Simulation summary

We ran r²SCAN-L on a nanosheet of Mo<sub>3</sub>S<sub>5</sub>Te in Cm, monoclinic (1-layer) (remark: doubtful) and found that its ionization potential is 5.33 eV.
When a (100)-oriented Al<sub>2</sub>PAs surface in Pmn2<sub>1</sub>, orthorhombic (film 9.8 angstroms in thickness) is calculated with r²SCAN+rVV10, the ionization potential is 5.88 eV.
We ran sX-LDA on a (0001)-oriented hexagonal LaBr<sub>3</sub> surface (film 6.7 angstroms in thickness) and found that its ionization potential is 7.33 eV.
When a (001)-oriented CrLaF<sub>6</sub> surface in Fm-3m, cubic (film 4.2 angstroms in thickness) is calculated with DFT-r2SCAN, the ionization potential is 5.88 eV.
We ran DFT-HSE06 on the (11-20) surface of In3AlN3P in P3m1 (7.1 Å film) and found that its ionization potential is 5.38 eV.
We ran optPBE-vdW on a (100)-oriented PbLi<sub>2</sub>GeSe<sub>4</sub> surface in I-42m, tetragonal (film 6.8 angstroms in thickness) and found that its ionization potential is 6.19 eV.
When a (010)-oriented ZnSnO<sub>2</sub> surface in Pm, monoclinic (film 8.5 angstroms in thickness) is calculated with vdW-DF2, the ionization potential is 4.91 eV.
We ran DFT-HSE06 on the (010) surface of SnGe4Si in Cm (8.2 Å film, hydrogen-capped) and found that its ionization potential is 4.78 eV.
When a (11-20)-oriented 3R-AgScO<sub>2</sub> surface (film 9.6 angstroms in thickness) is calculated with DFT-r2SCAN, the ionization potential is 4.95 eV.
We ran EV93 on the (110) surface of ZnHfN2 in I-42d (5.0 Å film) and found that its ionization potential is 3.28 eV.
When a (010)-oriented Zn<sub>2</sub>SnMgO<sub>4</sub> surface in Cm, monoclinic (film 5.0 angstroms in thickness) is calculated with DFT-HSE06, the ionization potential is 5.16 eV.
We ran r²SCAN+rVV10 on a nanosheet of Mo<sub>2</sub>WS<sub>3</sub>Te<sub>3</sub> in Cm, monoclinic (1-layer) (remark: doubtful) and found that its ionization potential is 6.03 eV.
When a nanosheet of Mo<sub>2</sub>SeTe<sub>3</sub> in Cm, monoclinic (thickness of 3 layers) is calculated with DFT-HSE06 (remark: doubtful), the ionization potential is 5.47 eV.
When a (001)-oriented TlCl surface in Fm-3m, cubic (film 15.8 angstroms in thickness) is calculated with DFT (LDA), the ionization potential is 5.69 eV.
We ran r²SCAN+D3(BJ)-ATM on the (010) surface of AgH3NBr in P21/m (8.9 Å film) and found that its ionization potential is 5.39 eV.
We ran DFT-r2SCAN on the (010) surface of Ga2AlAsTe3 in Cm (8.2 Å film) and found that its ionization potential is 5.50 eV.
When a (010)-oriented Cd<sub>2</sub>MgSe<sub>3</sub> surface in Imm2, orthorhombic (film 12.8 angstroms in thickness) is calculated with HSEsol, the ionization potential is 6.59 eV.
We ran r²SCAN+D3(BJ) on a sheet of CaSn2S5 in Pmmn (1 layer) and found that its ionization potential is 6.55 eV.
When a (11-20)-oriented AuLiC<sub>2</sub> surface in P-6m2, hexagonal (film 16.9 angstroms in thickness) is calculated with DFT-r2SCAN, the ionization potential is 6.04 eV.
When a nanosheet of HfLi<sub>2</sub>Cl<sub>6</sub> in R-3, rhombohedral (thickness of 2 layers) is calculated with r²SCAN+D3(BJ), the ionization potential is 8.51 eV.
When a (110)-oriented ZnTe surface in F-43m, cubic (film 8.6 angstroms in thickness) is calculated with DFT-PBEsol, the ionization potential is 5.17 eV. In experiments on it, the ionisation energy is 5.75 eV ((110) face).
We ran DFT-PBEsol on a (10-10)-oriented BiCuCa surface in P6<sub>3</sub>mc, hexagonal (film 4.0 angstroms in thickness) and found that its ionization potential is 3.60 eV.
When the (001) surface of Ba2Si3O8 in P21/c (13.9 Å film) is calculated with vdW-DF2, the ionization potential is 3.89 eV.
When a (100)-oriented BiAlSr<sub>2</sub>O<sub>6</sub> surface in I4/m, tetragonal (film 11.1 angstroms in thickness) is calculated with DFT (LDA), the ionization potential is 5.97 eV.
We ran DFT-PBEsol on a (100)-oriented Hg<sub>5</sub>S<sub>2</sub>Se<sub>2</sub>Te surface in I-4m2, tetragonal (film 4.3 angstroms in thickness) and found that its ionization potential is 5.08 eV.
When a (010)-oriented PbGe<sub>2</sub>F<sub>6</sub> surface in C2/m, monoclinic (film 13.9 angstroms in thickness) is calculated with OFR2, the ionization potential is 5.81 eV.
When a (110)-oriented SnCuScS<sub>3</sub> surface in Cmc2<sub>1</sub>, orthorhombic (film 7.2 angstroms in thickness) is calculated with r²SCAN+SOC, the ionization potential is 5.16 eV.
We ran DFT-r2SCAN on a (010)-oriented LaRb<sub>2</sub>CsF<sub>6</sub> surface in C2/m, monoclinic (film 10.5 angstroms in thickness) and found that its ionization potential is 7.32 eV.
We ran DFT-HSE06 on the (100) surface of MgGaNO in Pca21 (5.6 Å film) and found that its ionization potential is 5.72 eV.
We ran HSE12s+SOC on a (100)-oriented film of TiGeO<sub>4</sub> (roughly 9 angstroms thick, using the ordered phase's crystallographic axes, outermost titanium atoms replaced by hafnium) and found that its ionization potential is 7.66 eV.
When a (110)-oriented In<sub>2</sub>NAs surface in Pmc2<sub>1</sub>, orthorhombic (film 16.9 angstroms in thickness) is calculated with DFT-PBEsol, the ionization potential is 4.93 eV.
When a (110)-oriented IrCs<sub>3</sub>H<sub>6</sub> surface in Fm-3m, cubic (film 6.3 angstroms in thickness) is calculated with HISS+SOC, the ionization potential is 3.44 eV.